Computed values

hafnium titanate (HfTiO$_4$) (space group Cmmm) by DFT (r2SCAN) → bulk modulus 236 GPa; vs expt.: HfTiO4 (columbite-type (alpha-PbO2), disordered cations, Pbcn): bulk modulus = 147 GPa (ceramic, 300 K, high-pressure x-ray diffraction)